First-principles data

[BLYP] Ba₃HfF₁₀ (Pmmm) (remark: doubtful): conduction-band effective mass = 8.24 m0
[PET-MAD-S 1.6 (machine-learned potential)] Sn₇Ge₃Si₆ (Pm), biaxial ε_∥ = +1.5%, (010) plane: mean atomic volume = 27 Å^3/atom
[GGA-PBE] Bi₂TlAlO₆ (P4/mmm): mean atomic volume = 14 Å^3/atom
[GGA-PBEsol] AsTe (Fm3̄m): ΔH_f = 0.1 eV atom⁻¹
[revPBE] Zr₄CN₃ (Pm3̄m), P = 7.5 GPa: mean atomic volume = 12 Å^3/atom
[PET-OMat-S (machine-learned potential)] Ru₄BiP (P4mm): C44 = 32.05 GPa, ν_VRH = 0.385, longitudinal acoustic velocity (polycrystalline average) = 4.236 km s⁻¹, speed of sound (shear waves, polycrystal) = 1.831 km s⁻¹, Debye temperature from elastic constants = 242.7 K
[MS2] L12 Pt₃Sn, P = 6 GPa: mean atomic volume = 16 Å^3/atom [measured: Pt3Sn (Pm-3m) at ambient pressure: volume = 16.00 Å³/atom (diffraction)]
[GGA-PBE] ScInB2O6 (R-3), -2.4% uniaxial strain along [1-100]: calculated E_gap = 4.2 eV
[PET-MAD-S 1.6 (machine-learned potential)] Ti₃Ta₃Al₂C₄ (P3̄m1) (remark: without LO-TO splitting): ω_max(Γ) = 686 cm⁻¹
[PET-OMat-S+D3(BJ) (machine-learned potential)] MgSnO2 (P4mm), at 2 GPa: wavenumber of the lowest-lying optical phonon at the Brillouin zone centre (negative if imaginary) = 203.2 cm⁻¹
[GGA-PBE] Rh2O3(III)-type In₂O₃, biaxial ε_∥ = +1.5%, (001) plane: strain energy per atom = 3.614 meV per atom, half-trace of the in-plane stress tensor (compression negative) = 3.138 GPa
[PET-OMAD-S (machine-learned potential)] Ru₄GeSi₃ (R3), biaxial ε_∥ = +1%, (0001) plane: wavenumber of the lowest-lying optical phonon at the Brillouin zone centre (negative if imaginary) = 130.3 cm⁻¹
[GGA-PBE] Zr₄Co₂In₅ (P2/m): density of states within about 0.4 eV of the Fermi energy = 0.548 states/eV per atom
[Tersoff (force field)] zinc blende SiGe (F4̄3m), biaxial ε_∥ = -1.6%, (110) plane: wavenumber of the lowest-lying optical phonon at the Brillouin zone centre (negative if imaginary) = 451.6 cm⁻¹
[PET-OMat-S (machine-learned potential)] Pb₃SnRu₂O₉ (P4/mmm), biaxial ε_∥ = +4.5%, (001) plane: mean atomic volume = 14 Å^3/atom
[rigid-ion Morse (force field)] Sr2ZrSnO6 (Amm2) (remark: doubtful): mean atomic volume = 14 Å^3/atom
[GGA-PBE] Pd₄Sn₃Si (R3): density of states within about 0.2 eV of the Fermi energy = 0.428 states/eV per atom
[r²SCAN] V8TlO13 (P1): magnetization M = 0.0 Bohr magnetons per atom
[GGA-PBEsol] RhCo₄Ag (P6̄), biaxial ε_∥ = +3%, (101̄0) plane: magnetization M = 1.3 Bohr magnetons per atom
[vdW-DF-cx] TaVN₂ (P6̄), biaxial ε_∥ = +2%, (0001) plane: density of states within about 0.4 eV of the Fermi energy = 0.237 states/eV per atom
[GGA-PBE] Sb₄Bi₃Br₃ (C2/m), P = 4 GPa (remark: doubtful): density of states within about 0.2 eV of the Fermi energy = 0.368 states/eV per atom
[GGA-PBEsol] PTaO₄ (Cmmm), +2% uniaxial strain parallel to [010]: first-shell O bond distance (max.) = 1.759 angstrom, mean lateral strain ε_lat = -0.280 %
[PBE+D3(BJ)] TaSe₂ (R3̄m): mean atomic volume = 21 Å^3/atom [measured: TaSe2 (P63/mmc): volume = 21.58 Å³/atom (diffraction)]
[GGA-PBEsol] LiPd₂Sn (Fm3̄m): ΔH_f = -0.7 eV atom⁻¹
[LDA] Pb2SSe (P4/mmm) (remark: doubtful: it includes the strain energy of another functional's geometry): ΔE relative to R3m = -289.2 meV per atom
[GGA-PBEsol] InCuNiSn (Pmm2): mean atomic volume = 17 Å^3/atom
[PBE+D3(BJ)] Al3InP4 (P-43m) (remark: without LO-TO splitting): ω_max(Γ) = 437 cm⁻¹
[SevenNet-0+D3(BJ) (machine-learned potential)] BiGaO₃ (R3̄) (remark: doubtful: it relaxed to a cell whose proportions differ from the given one's by over 8%): C44 = 49.35 GPa, ν_VRH = 0.335, longitudinal acoustic velocity (polycrystalline average) = 4.176 km s⁻¹, speed of sound (shear waves, polycrystal) = 2.079 km s⁻¹, Debye temperature from elastic constants = 292.4 K
[GGA-PBE] Hf₂NbN₃ (P3̄m1), +1.5% uniaxial strain parallel to [0001]: mean atomic volume = 11 Å^3/atom
[LDA] MgZn2S3 (P3m1), +2% biaxial strain in the (0001) plane: wavenumber of the lowest-lying optical phonon at the Brillouin zone centre (negative if imaginary) = 62.53 cm⁻¹
[PW91] rock salt AgBr, biaxial ε_∥ = -1%, (111) plane (remark: doubtful): harmonic mean of the directional hole effective masses = 0.567 m0 [measured: unstrained AgBr (Fm-3m): hole mass = 0.79 m_e (single crystal, polaron mass; one of two values from band anisotropy, cyclotron resonance)]
[PET-OMat-S (machine-learned potential)] TaSi₂C₃ (P3m1): wavenumber of the lowest-lying optical phonon at the Brillouin zone centre (negative if imaginary) = 109.6 cm⁻¹